First-principles data

compound; space group; system; theory; remark; result; experiment
Mg2 O4 Si1; C2/m; at 7.5 gigapascals; SCAN; doubtful: it includes the strain energy of another functional's geometry; ΔH relative to Pnma 248.5 meV/atom; -
Ir1 Pt1; C2/m; at 8 gigapascals; GGA-PBE; -; "maximum distance from Pt to its first-shell neighbors 2.783 angstrom; ΔV/V_0 -2.515 %"; -
Ba3 Hf1 O9 Ti2; Pmm2; -; SCAN; doubtful; hole eff. mass (directional harmonic avg.) 1.310 mₑ; -
Ta1 Ti2 W3; P3m1; (0001)-plane biaxial strain: +0.8%; r²SCAN; -; "a 4.545 angstrom; c-axis length 5.544 angstrom; mass density 13.87 g/cm³; average nearest-neighbor distance 2.746 angstrom; shortest bond length from Ta to its first coordination sphere 2.749 angstrom; maximum distance from Ta to its first-shell neighbors 3.279 angstrom"; -
pyrargyrite (Ag3SbS3); -; (0001) plane strained biaxially by +2.4%, remaining dimensions unchanged; LDA; -; "average nearest-neighbor distance 2.412 angstrom; shortest bond length from Ag to its first coordination sphere 2.396 angstrom; maximum distance from Ag to its first-shell neighbors 2.637 angstrom"; -
Ce1 Ga2 O6 Pb1; R32; -; GGA-PBE; -; V/N 12.1 Å^3/atom; -
Nb1 S4 W1; P-6m2; (0001)-plane biaxial strain: +0.5%; PBE+D3(BJ); -; V/N 18.1 Å^3/atom; -
FeCo2Nb2O8; C2/c; -; PBE+U; -; magnetic moment 0.77 μB/atom; -
O4 Sc1 Ta1; P-4m2; -; r²SCAN; -; V/N 10.6 Å^3/atom; -
Co1 Mn1 Si1; F-43m; -; GGA-PBEsol; -; V/N 12.8 Å^3/atom; Co1 Mn1 Si1 (Pnma): volume 12.34 Å³/atom (diffraction)
In1 N4 Sc2 Y1; I-4m2; (001)-plane biaxial strain: +1%; GGA-PBE; -; "strain energy 2.418 meV/atom; half-trace of the in-plane stress tensor (compression negative) 3.121 GPa"; -
Al1 N2 Sc1; P4/mmm; [100]–[001] shear strain: +4.5%; vdW-DF-C09; -; "hole eff. mass (directional harmonic avg.) 0.319 mₑ; strain energy 12.90 meV/atom; τ_shear 9.162 GPa"; -